Simulation summary

DSH run on CsNa2CuO2 in I4/mmm finished: calculated lowest direct bandgap = 5.196 eV
DFT (LDA) run on LaPtI in P-3m1, +2.25% equibiaxial strain in (0001), other strain components zero finished: calculated lowest direct bandgap = 1.118 eV
DD-r2SCANH run on CaMgTl2BrCl5 in P1, P = 4 GPa finished: calculated lowest direct bandgap = 5.396 eV
M06-SX run on Rb2HgGeSe4 in I-42m, under biaxial strain of -1.5% in the (100) plane finished: calculated lowest direct bandgap = 2.982 eV
DD-RSH-CAM run on Hf2Rh2AsP in P-4m2 finished: calculated lowest direct bandgap = 1.174 eV
DFT-HSE06 run on MgHgTe2 in I-42d finished: calculated lowest direct bandgap = 1.567 eV, directional harmonic mean hole mass ⟨1/mh*⟩⁻¹ = 0.268 m_0
DD-r2SCANH run on CsCdCl3 (cesium cadmium chloride) in P63/mmc, using the FrCdCl3 cell parameters finished: calculated lowest direct bandgap = 7.060 eV; vs measured: CsCdCl3 (hexagonal perovskite, P63/mmc): optical gap = 5.13 eV (nanostructure, diffuse reflectance UV-vis)
B3LYP run on Li2SiSe3 in Imm2, using the Li2GeSe3 cell parameters finished: calculated lowest direct bandgap = 2.116 eV
DFT-PBEsol run on CsLiZrF6 in P312 finished: calculated lowest direct bandgap = 7.040 eV
DFT-HSE06 run on Fr3Cs3H2Br4 in C2/m finished: calculated lowest direct bandgap = 3.763 eV
DD-RSH-CAM run on BaB2GeO6 in R-3, +1.5% uniaxial strain along [0001], other dimensions held finished: calculated lowest direct bandgap = 8.776 eV
evGW0@r2SCAN run on SrSnS2 in R-3m, using the SrPbS2 cell parameters finished: calculated lowest direct bandgap = 2.166 eV
HSEsol run on zinc-blende Si0.5Ge0.5 in F-43m, under biaxial strain of +1% in the (111) plane finished: calculated lowest direct bandgap = 2.239 eV
DFT-HSE06 run on HfZr2GeO8 in Cmm2 finished: calculated lowest direct bandgap = 4.077 eV
DFT (LDA) run on Be3Zn3S5Se in P3m1 finished: calculated lowest direct bandgap = 2.091 eV
DFT-HSE06 run on RbAgSc2S4 in P-6m2, using the RbKSc2S4 cell parameters finished: calculated lowest direct bandgap = 2.942 eV
DFT-r2SCAN run on orthorhombic zirconium molybdate, under biaxial strain of -1.6% in the (001) plane finished: calculated lowest direct bandgap = 3.747 eV
HSE12s run on Cu2MgSiS4 in Pc finished: calculated lowest direct bandgap = 3.484 eV; vs measured: Cu2MgSiS4 (orthorhombic, Pmn21): band gap = 3.2 eV
DFT-HSE06 run on Cs5K3S2Se2 in Cm, +2.4% uniaxial strain along [100], other dimensions held finished: calculated lowest direct bandgap = 2.809 eV
DFT-HSE06 run on In5GaP5Sb in Pmm2 finished: calculated lowest direct bandgap = 0.749 eV
BLYP run on Ge3SeTe2 in Immm finished: calculated lowest direct bandgap = 0.266 eV
DFT-r2SCAN run on CaMg5P4 in P-3m1, under biaxial strain of +0.8% in the (0001) plane finished: calculated lowest direct bandgap = 2.549 eV
DD-PBE0 run on 1T-HfS2 in P-3m1 finished: calculated lowest direct bandgap = 2.577 eV
r2SCAN+D3(BJ)-ATM run on IrN2 in P21/c, -1.2% biaxial strain in the (010) plane finished: calculated lowest direct bandgap = 1.205 eV